Computed values

LDA predicts that SnSi5 [#156] (+1% biaxial strain in the (0001) plane) has a volume of 22.1 Å³/atom. PBE+D3(BJ) gives low quartz (silica) a volume of 12.7 Å³/atom. Experiment gives it a volume of 12.57 Å³/atom (diffraction). GFN1-xTB (tight binding) gives wurtzite BeTe [P63mc] a volume of 21.4 Å³/atom. SevenNet-0+D3(BJ) (machine-learned potential) predicts that Ba2S3 [I41md] has a volume of 28.5 Å³/atom. LDA gives Y3InN4 [#221] a volume of 13.7 Å³/atom. PBE+D3(BJ) predicts that LuGa2AlO6 [#8] (-3% biaxial strain in the (001) plane) has a volume of 11.2 Å³/atom. rigid-ion Morse (force field) gives CrFeO3 [#155] a volume of 9.7 Å³/atom. rev-vdW-DF2 predicts that Ge2As2Te5 [P-3m1] (+1% uniaxial strain along [11-20]) has a volume of 27.7 Å³/atom. PET-OMat-S+D3(BJ) (machine-learned potential) gives Zn2SSe [#156] (at 3 GPa) a volume of 20.2 Å³/atom. PBEsol gives tantalum pentoxide [#65] a volume of 13.8 Å³/atom. When Ta2O5 (Pmmm) is measured, the volume is 12.73 Å³/atom (diffraction). PBEsol predicts that ferroelectric sodium nitrite has a volume of 13.3 Å³/atom. In the lab, NaNO2 (Imm2) shows a volume of 13.92 Å³/atom (diffraction). PBE+U predicts that EuZnAl [#62] has a volume of 23.5 Å³/atom. PBEsol gives MnP-type PdSn (-2% biaxial strain in the (100) plane) a volume of 18.7 Å³/atom. Experimentally, unstrained PdSn (Pnma) has a volume of 18.74 Å³/atom (diffraction). r2SCAN+rVV10 predicts that InB2Sb3 [Fmm2] has a volume of 25.8 Å³/atom. PBE gives YWFe6Co5 [#44] a volume of 12.7 Å³/atom. LDA predicts that In2PSb [#156] (at 2 GPa) has a volume of 27.9 Å³/atom. r²SCAN predicts that disilicon dinitride oxide [#36] has a volume of 11.9 Å³/atom. Measurements on it find a volume of 11.76 Å³/atom (diffraction). PBE+D3(BJ) gives Mo4SSe7 [#156] a volume of 19.4 Å³/atom. SevenNet-l3i5 (machine-learned potential) predicts that In2GaYN4 [#6] (+1% uniaxial strain along [001]) has a volume of 15.4 Å³/atom. LDA predicts that BeCdNCl [#156] (at 5 GPa) has a volume of 15.2 Å³/atom. MACE-MPA-0+D3(BJ) (machine-learned potential) gives WMo3S4Se4 [#8] (+1.5% uniaxial strain along [001]) a volume of 19.2 Å³/atom. PET-OMat-S (machine-learned potential) gives Li2CdPb [#225] a volume of 20.2 Å³/atom. Experimentally, it has a volume of 18.71 Å³/atom (diffraction). PET-MAD-S 1.6 (machine-learned potential) gives Co4Pt2TiNiAl8 [#44] (+2% biaxial strain in the (001) plane) a volume of 13.2 Å³/atom. PBE+D3(BJ) predicts that WMo2ReSe8 [#187] (-1% biaxial strain in the (0001) plane) has a volume of 19.2 Å³/atom.